First-principles data

Au2MnSiS3Te in Cm, monoclinic was studied in GGA-PBEsol, where its magnetization M equals 0.62 μB per atom.

Measurements on FeRh (Pm-3m) find a saturation moment per atom of 1.85 μB (CsCl-type, polycrystal, 52.0 at.% Rh; high-temperature ferromagnetic phase, extrapolated to 0 K, magnetization). Within GGA-PBEsol, B2 FeRh in Pm-3m (remark: doubtful: a reported test of magnetic order or of stability may not show what is said of it) is found to have a magnetization M of 2.11 μB per atom.

Within TM, Fe2Pt2CuNi2 in C2/m, monoclinic is found to have a magnetization M of 1.08 μB per atom.

Rb2PuO2Cl4 in C2/m, monoclinic (+1.6% biaxial strain in the (001) plane) was studied in GGA-PBEsol, where its magnetization M equals 0.22 μB per atom.

L12 UIn3 was studied in HSE, where its magnetization M equals 0.00 μB per atom.

Within GGA-PBEsol, ordered MnAl1.5Ga1.5 in Cmm2, orthorhombic is found to have a magnetization M of 0.44 μB per atom.

Within HSE, La3Mn2O7 in I4/mmm, tetragonal is found to have a magnetization M of 0.75 μB per atom.

Measurements on unstrained Ba3NiNb2O9 (P-3m1) find a saturation moment per atom of 0.1467 μB (polycrystal, in a saturating field, 1.4 K, high-field DC magnetization). Within BEEF-vdW, 1:2 ordered perovskite Ba3NiNb2O9 (-2.25% uniaxial strain along [11-20]) is found to have a magnetization M of 0.13 μB per atom.

Within GGA-PBEsol, FeNi6Sb in P4/mmm, tetragonal is found to have a magnetization M of 0.65 μB per atom.

Within EV93, Fe2Pt in Fd-3m (spins parallel) is found to have a magnetization M of 1.83 μB per atom.

Gd6CoTe2 in P-62m (-1% uniaxial strain along [0001]) was studied in HSE (remark: doubtful), where its magnetization M equals 5.15 μB per atom.

MnIr3O8 in R-3m, rhombohedral (+2% uniaxial strain along [11-20]) was studied in MS-B86bl, where its magnetization M equals 0.18 μB per atom.

MnCo2Al2Ga2 in Fmm2, orthorhombic was studied in GGA-PBEsol, where its magnetization M equals 0.22 μB per atom.

Fe3Cu3C2 in R32 was studied in r²SCAN, where its magnetization M equals 0.65 μB per atom.

RbErS2 in R-3m, rhombohedral (at 6 GPa) was studied in GGA-PBEsol, where its magnetization M equals 0.75 μB per atom.

Within GGA-PBEsol, CoPtCu5 in Cm, monoclinic (+2% biaxial strain in the (001) plane) is found to have a magnetization M of 0.25 μB per atom.

Within r2SCAN+rVV10, Co2AgCu3 in P4/mmm is found to have a magnetization M of 0.62 μB per atom.

HoTlSe2 in R-3m, rhombohedral was studied in GGA-PBEsol, where its magnetization M equals 0.97 μB per atom.

Within WC, FeIr2Zn in P4/mmm, tetragonal is found to have a magnetization M of 0.00 μB per atom.

In the lab, BaRuO3 (3C cubic perovskite, Pm-3m) at ambient pressure shows a saturation moment per atom of 0.16 μB. Within r²SCAN, cubic perovskite BaRuO3 (at 12 GPa) is found to have a magnetization M of 0.42 μB per atom.

Within PBEsol+SOC, CaWMnP2 in I-4m2 is found to have a magnetization M of 0.46 μB per atom.

HfTa2VO8 in C222, orthorhombic (at 12 GPa) was studied in HSE, where its magnetization M equals 0.24 μB per atom.

Within HISS, VSn4Te10 in P-3m1, trigonal is found to have a magnetization M of 0.13 μB per atom.

Within DFT-LDA, FePdCu2 in I-4m2, tetragonal (spins parallel) is found to have a magnetization M of 0.80 μB per atom.